LDA gives WMo (R-3m) a volume per atom of 15.6 Å3/atom. Stillinger-Weber (force field) gives Zn4SSeTe2 (P3m1) a volume per atom of 24.9 Å3/atom. Experimentally, MgV2O4 (Fd-3m) has a volume of 10.66 Å³/atom (diffraction). SevenNet-l3i5 (machine-learned potential) predicts that MgV2O4 (Cmcm) has a volume per atom of 10.2 Å3/atom. When PbF2 (Fm-3m) is measured, the volume is 18.02 Å³/atom (diffraction). MS2 gives cubic lead fluoride a volume per atom of 17.0 Å3/atom. PBEsol predicts that CoAl (cobalt aluminide) (P213) (+2.4% biaxial strain in the (111) plane) has a volume per atom of 12.1 Å3/atom. PET-OMat-S (machine-learned potential) predicts that Al2PBi (R3m) has a volume per atom of 26.6 Å3/atom. PBE gives In3Te2S (P-3m1) (-1.5% biaxial strain in the (0001) plane) a volume per atom of 28.1 Å3/atom. PBEsol gives In4P3As (R3m) (-2% biaxial strain in the (0001) plane) a volume per atom of 25.4 Å3/atom. Experiment gives NbOCl3 (P42/mnm) a volume of 23.40 Å³/atom (diffraction). r2SCAN+D3(BJ) gives NbOCl3 (P42/mnm) a volume per atom of 22.6 Å3/atom. PBE gives RbNbF3 (Pm-3m) a volume per atom of 16.5 Å3/atom. PBEsol predicts that Heusler MnCo2Sb (Fm-3m) has a volume per atom of 13.0 Å3/atom. SevenNet-0 (machine-learned potential) predicts that Si2GeO6 (C222) (-1% biaxial strain in the (100) plane) has a volume per atom of 14.7 Å3/atom. r2SCAN gives Si3GeN4SeO (P1) (+0.75% biaxial strain in the (100) plane) a volume per atom of 13.2 Å3/atom. GFN1-xTB (tight binding) predicts that SiSn (F-43m) has a volume per atom of 27.4 Å3/atom. MACE-MPA-0 (machine-learned potential) predicts that Ba4GaTaO8 (C2/m) has a volume per atom of 16.4 Å3/atom. As measured, GaN (P63mc) has a volume of 11.52 Å³/atom (diffraction). PBE gives wurtzite gallium nitride a volume per atom of 11.7 Å3/atom.